formula & space group & system & method & remark & result & lab value \\
\hline
tetragonal Ti3SrBa2O9 & P4mm, #99 & -1.6% biaxial strain in the (001) plane & PBE & - & strain normal to the (001) plane 3.254 % & - \\
rhombohedral PbMg4Si & R3m, #160 & - & vdW-DF-cx & - & formation energy 0.04 eV per atom & - \\
tetragonal PdRuCr6N2 & P4/mmm, #123 & - & PBEsol & - & magnetic moment 0.40 μB per atom & - \\
orthorhombic AlGa2P3 & Imm2, #44 & - & vdW-DF-C09 & without LO-TO splitting & highest zone-center phonon 436 cm⁻¹ & - \\
NbVN2 & P-6m2 & - & r²SCAN & - & volume 9.7 Å³ per atom & - \\
3R-molybdenum(IV) selenide & R3m, #160 & +1.5% biaxial strain in the (0001) plane & PBE+D3(BJ) & - & volume 20.1 Å³ per atom & - \\
tetragonal BiCa4As & I4mm, #107 & - & r²SCAN & - & volume 30.3 Å³ per atom & - \\
cubic TaBaO3 & Pm-3m, #221 & - & PBE & - & density of states within about 0.2 eV of the Fermi level 0.246 states/eV per atom; shear modulus (Hill average) 93.17 GPa; Young's modulus (Hill average) 238.0 GPa; elastic constant C11 341.4 GPa; elastic constant C12 96.50 GPa; elastic constant C44 77.52 GPa & - \\
Mn6Ga2CN & P4/mmm & - & PBE & - & elastic constant C13 107.6 GPa; elastic constant C33 444.5 GPa; elastic constant C44 102.0 GPa; largest spin moment on one atom 1.332 μB; Poisson's ratio (Hill average) 0.261; longitudinal speed of sound in a polycrystal 7.166 km/s & - \\
γ-phosphorus(V) nitride & - & -2.4% biaxial strain in the (001) plane & PBEsol & - & lowest optical phonon at the zone centre (negative if imaginary) 266.1 cm⁻¹; mean electronic relative permittivity 5.284; long-wavelength refractive index (mean over directions) 2.299 & - \\
SnSSe & P3m1 & on the lattice of GeSSe & HSE06+D3(BJ) & - & calculated band gap 0.91 eV & SnSSe (alloy, P-3m1): band gap = 1.59 eV (nanostructure, diffuse reflectance) \\
trigonal Sc2YN3 & P-3m1, #164 & +1% biaxial strain in the (10-10) plane & PBEsol & - & density of states within about 0.2 eV of the Fermi level 0.028 states/eV per atom; energy relative to the unstrained cell 3.146 meV/atom; mean in-plane stress, positive in tension 4.237 GPa & - \\
monoclinic PbAu2S3 & Cc, #9 & - & PBE+D3 & - & electron effective mass 0.36 electron masses & - \\
rhombohedral ZnCuMg2O4 & R3m, #160 & - & SevenNet-l3i5 (machine-learned potential) & - & lowest optical phonon at the zone centre (negative if imaginary) -125.2 cm⁻¹ & - \\
Zr3SeS5 & - & sheet & PBEsol & - & mean distance to the nearest neighbour 2.562 Å; height between the outermost atoms 3.071 Å; lattice constant a 6.321 Å; mean distance from the Zr site to its 6 nearest neighbours 2.571 Å & - \\
FeSi-type cobalt monogermanide & - & at 6 GPa & PET-MAD-S 1.6 (machine-learned potential) & - & lowest optical phonon at the zone centre (negative if imaginary) 148.6 cm⁻¹ & - \\